We ran DFT (r2SCAN) on orthorhombic In₃BP₂As₂ (Pmm2) and found that its formation energy per atom is -0.14 eV atom⁻¹.

When a free-standing 2D crystal of GeBiSbSe₄ is calculated with DFT (r2SCAN), the ionization potential is 5.74 eV.

We ran GLLB-SC on orthorhombic Sn₃Si₇ (Imm2) (remark: doubtful) and found that its average electron effective mass is 0.29 m₀.

We ran PBE+D4+U on tetragonal Cd₃S₂Se (I4̄m2) and found that its V/N is 26.3 A^3/atom.

When AlBN2 (P-3m1) (at 3 GPa) is calculated with revPBE+D3(BJ), the average electron effective mass is 0.52 m₀.

We ran PBE+D3(BJ) on InGaSeS (P3m1) (at 3 GPa) and found that its V/N is 23.5 A^3/atom.

We ran TPSS on orthorhombic BaCaSn₂O₆ (Amm2) and found that its reciprocal of the direction-averaged inverse hole effective mass is 1.372 m₀.

We ran DFT (PBEsol) on vanadium(IV) oxide(R) and found that its lowest ω_opt(Γ) (< 0 if imaginary) is -236.3 1/cm.

We ran MACE-MPA-0 (machine-learned potential) on hexagonal sodium monoxide (P6₃/mmc) and found that its V/N is 13.9 A^3/atom. When Na2O (Fm-3m) is measured, the volume is 14.25 Å³/atom (diffraction).

We ran MACE-MPA-0 (machine-learned potential) on stannite-type copper zinc tin selenide (6 GPa) and found that its V/N is 21.9 A^3/atom. Experimentally, Cu2ZnSnSe4 (I-42m) at ambient pressure has a volume of 22.93 Å³/atom (diffraction).

When orthorhombic Ga₂AlP₂As (Imm2) is calculated with DFT (PBEsol) (remark: without LO-TO splitting), the highest-frequency Γ mode without LO–TO splitting is 427 1/cm.

We ran DFT (PBEsol) on Si2CSn (Pmm2) (at 12 GPa) and found that its density of states within about 0.2 eV of the Fermi energy is 0.232 states/eV per atom and its Fermi-surface average of v_F is 8.929 10⁵ m/s.

We ran DFT (PBE) on cubic perovskite caesium calcium chloride (Pm3̄m) and found that its computed E_g (direct) is 5.565 eV.

We ran r²SCAN+rVV10 on gallium(III) antimonide (remark: without LO-TO splitting) and found that its highest-frequency Γ mode without LO–TO splitting is 224 1/cm. Experimentally, it has a highest zone-centre phonon of 226 cm⁻¹ (by Raman scattering, on a bulk sample).

We ran DFT (LDA) on orthorhombic cadmium monoantimonide (Pbca) (remark: doubtful: the gap is so narrow that the bands may be crossed or inverted) and found that its computed E_g (direct) is 0.257 eV.

When monoclinic Ca₄Se₃Te (Cm) is calculated with DFT (PBEsol) (remark: doubtful), the reciprocal of the direction-averaged inverse hole effective mass is 1.961 m₀.

We ran DFT (PBE) on trigonal Zn₂SSe (P3m1) (+1.5% [112̄0] uniaxial strain) (remark: without LO-TO splitting) and found that its highest-frequency Γ mode without LO–TO splitting is 284 1/cm.

When orthorhombic TiBi₂S₆ (Fdd2) (-0.75% equibiaxial strain in (001)) is calculated with DFT (PBE), the V/N is 35.4 A^3/atom.

We ran DFT (PBE) on open-framework elemental silicon (Si24) ((001) plane strained biaxially by -2.25%, remaining dimensions unchanged) and found that its nearest-neighbor distance averaged over all atoms is 2.313 angstrom, its shortest Si–neighbor distance in the first coordination shell is 2.306 angstrom and its longest Si–neighbour distance in the first coordination sphere is 2.381 angstrom.

We ran DFT (PBE) on beta-trisilicon tetranitride (P6₃/m) and found that its energy per atom referenced to the P31c structure is -0.52 meV atom⁻¹.

When cubic Na₂TaNbO₆ (Fm3̄m) is calculated with revTPSS, the V/N is 12.5 A^3/atom.

We ran DFT (PBEsol) on TcO2 (P42/mnm) and found that its density of states within about 0.2 eV of the Fermi energy is 0.605 states/eV per atom.

We ran DFT (PBE) on orthorhombic Cd₅Ga₃ (Pmmm) and found that its V/N is 21.7 A^3/atom.

When rhombohedral Mg₃S₂Se (R3) is calculated with PET-MAD-S 1.6+D3(BJ) (machine-learned potential), the formation energy per atom is -1.64 eV atom⁻¹.

When hexagonal zinc monoselenide (P6₃/mmc) is calculated with DFT (PBEsol), the V/N is 18.5 A^3/atom. Experiment gives ZnSe (F-43m) a volume of 22.76 Å³/atom (diffraction).

When monoclinic Ti₇IrSi₈ (Pm) is calculated with DFT (PBEsol), the density of states within about 0.4 eV of the Fermi energy is 0.511 states/eV per atom.

When TaNb3C2N2 (Pmm2) (+1.5% biaxial strain in the (001) plane, other dimensions held) is calculated with DFT (r2SCAN), the density of states within about 0.2 eV of the Fermi energy is 0.551 states/eV per atom, the elastic strain energy is 11.96 meV atom⁻¹ and the average of the two in-plane principal stresses (tension taken as positive) is 11.26 GPa.

When monoclinic NbPtS₂Se₂ (C2/m) (fixed VPtS₂Se₂ cell) is calculated with rVV10, the density of states within about 0.2 eV of the Fermi energy is 0.628 states/eV per atom.

We ran SevenNet-l3i5 (machine-learned potential) on Fe₂AlB₂ MAB phase (-1% equibiaxial strain in (100)) and found that its elastic strain energy is 0.867 meV atom⁻¹ and its average of the two in-plane principal stresses (tension taken as positive) is -1.449 GPa.

When monoclinic Pd₄SiGe₃ (Pm) (20 GPa) is calculated with PET-MAD-S 1.6 (machine-learned potential), the V/N is 14.1 A^3/atom.

We ran PBEsol+U on trigonal Li₂FeP₂S₆ (P312) (+1.5% equibiaxial strain in (0001)) and found that its largest atomic spin magnetic moment is 3.683 μB.

When WMoTe4 (P-6m2) is calculated with rVV10, the C33 is 50.45 GPa, the C44 is 16.80 GPa and the isotropic Poisson ratio (VRH) is 0.221.